Computed values

Al1 Ga2 Sb1 Te6 [Cm]
functional: r2SCAN+rVV10
volume per atom: 33 Å³/atom

Be2 In1 N5 Si2 [P6_3mc]
functional: r2SCAN
volume per atom: 10 Å³/atom

C1 Ru1 W2 [P-3m1]
functional: r2SCAN
volume per atom: 13 Å³/atom

Ag1 As1 In1 O5 [P-1]
functional: HSE06+D3
volume per atom: 13 Å³/atom

Mn6SiO8 [I-4]
functional: r2SCAN+U
volume per atom: 13 Å³/atom

Mg1 Mo2 N4 Sr1 [P-3m1]
functional: r2SCAN
volume per atom: 11 Å³/atom

La2 Rh1 Se6 Zn1 [P-1]
functional: r2SCAN+rVV10
volume per atom: 23 Å³/atom

Ag2 Mo1 Pd1 [C2/m]
functional: r2SCAN
volume per atom: 16 Å³/atom

beta-nickel pyrophosphate
functional: r2SCAN+U
volume per atom: 11 Å³/atom
measured: Ni2P2O7 (P21/c): volume = 10.71 Å³/atom (diffraction)

Cu3 Na1 O12 Os4 [Im-3]
functional: r2SCAN+U
volume per atom: 10 Å³/atom

VWSi2 [Pm]
functional: r2SCAN
volume per atom: 14 Å³/atom

Ba2CoNi4Ge4 [C2/m]
functional: r2SCAN
volume per atom: 19 Å³/atom